DFT results

crystal	symmetry	case	functional	result	measured
1T-tin(IV) selenide	P-3m1	-	mBJ	theoretical E_gap 0.9 eV	band gap 1.02 eV
palladium (Pd)	Fm-3m	(001) plane strained biaxially by -1%	DFT-LDA	average volume per atom 14 Å3/atom	unstrained Pd (Fm-3m): volume 14.71 Å³/atom (diffraction)